SCAN+rVV10 gives AuAlSnS₄ (#82) a mean atomic volume of 23 Å³ per atom.
WC predicts that B₃As₂Sb (#119) (biaxial ε_∥ = +1%, (001) plane) has a mean atomic volume of 15 Å³ per atom.
r²SCAN predicts that Cs₃Li₂Br₅ (#44) has a mean atomic volume of 34 Å³ per atom.
r²SCAN predicts that ZnCd₂C₃N₆ (#12) (biaxial ε_∥ = +2%, (010) plane) has a mean atomic volume of 13 Å³ per atom.
MACE-MPA-0 (machine-learned potential) predicts that InGa₅B₂Sb₈ (#160) has a mean atomic volume of 28 Å³ per atom.
r2SCAN+D3(BJ)-ATM predicts that ilmenite-type ZnGeO3 (R-3) has a mean atomic volume of 10 Å³ per atom.
LDA gives BaCaZnTe₃ (#63) a mean atomic volume of 30 Å³ per atom.
In experiments on Ta3AlC2 (P63/mmc) at ambient pressure, the volume is 13.32 Å³/atom (293 K, diffraction). GGA-PBEsol predicts that Ta₃AlC₂ MAX phase (at 16 GPa) has a mean atomic volume of 12 Å³ per atom.